DFT results

cubic Ba2EuSbO6 (No. 225) / r²SCAN+rVV10 / volume per atom: 15.3 Å3/atom [lab value: volume 15.29 Å³/atom (diffraction)]
tetragonal OsO2 (No. 136) / MACE-MPA-0 (a learned potential that was trained on PBE), at its own relaxed structure and not DFT's / volume per atom: 10.9 Å3/atom [lab value: volume 10.75 Å³/atom (diffraction)]
orthoferrite SmFeO3 (Pnma) / vdW-DF2 / volume per atom: 12.5 Å3/atom [lab value: volume 11.63 Å³/atom (diffraction)]
YCl3 (C2/m) / DFT-PBEsol / volume per atom: 32.6 Å3/atom [lab value: volume 31.05 Å³/atom (diffraction)]
covellite CuS (P63/mmc) / PET-MAD (a learned potential that was trained on r²SCAN), at its own relaxed structure and not DFT's / volume per atom: 16.8 Å3/atom [lab value: volume 16.82 Å³/atom (55 K, diffraction)]
Be2(BO3)(OH) (Pbca) / RPBE / volume per atom: 8.9 Å3/atom [lab value: volume 8.25 Å³/atom (diffraction)]
antifluorite Mg2Pb / r²SCAN+D4 / volume per atom: 26.3 Å3/atom [lab value: volume 26.38 Å³/atom (293 K, diffraction)]
GdMnO3 (Pnma) / r²SCAN+D4 / volume per atom: 11.5 Å3/atom [lab value: volume 11.59 Å³/atom (diffraction)]
D024 HfPd3 (P63/mmc) / r²SCAN+D4 / volume per atom: 15.7 Å3/atom [lab value: volume 15.57 Å³/atom (diffraction)]
AlB2-type LuB2 (P6/mmm) / HSEsol / volume per atom: 11.0 Å3/atom [lab value: volume 11.26 Å³/atom (diffraction)]
rhombohedral Bi / r²SCAN+rVV10 / volume per atom: 35.5 Å3/atom [lab value: volume 35.38 Å³/atom (diffraction)]
orthorhombic PrScO3 / optB86b-vdW / volume per atom: 13.1 Å3/atom [lab value: volume 13.01 Å³/atom (298 K, diffraction)]